Simulation summary

Formula; Symmetry; Case; expt.; Method; Debye temperature derived from elastic moduli [K]
orthorhombic CoNbRh2; Ama2; -; -; r²SCAN; 481.2
La2TbAg; P4/mmm; -; -; MACE-MPA-0 (machine-learned potential); 153.2
monoclinic Ag5Sc; C2/m; -; -; HSE06; 226.7
tetragonal AlCuS2; P4_2/m; on the lattice of CuAlSe2; -; r²SCAN; 180.5
wurtzite GeSi; P6_3mc; -; -; PBEsol; 449.4
HfPd2In; P4/mmm; -; HfPd2In (Heusler, Fm-3m): Debye temperature = 243 K (ceramic, calorimetric, specific heat); r²SCAN; 230.4
monoclinic CuHgScTe3; Cm; -; -; PBEsol; 119.8
hexagonal close-packed Ni; -; -; Ni (fcc, Fm-3m): Debye temperature = 390 K; CHGNet 0.3.0 (machine-learned potential); 448.4
orthorhombic F5InMg; Immm; -; -; PBEsol; 377.3
La2LuSn2; Immm; -; -; PBEsol; 222.4
tetragonal InSc2Zr; P4/mmm; -; -; WC; 326.1
orthorhombic In4NP2Sb; Pmm2; -; -; PET-OMat-S (machine-learned potential); 255.3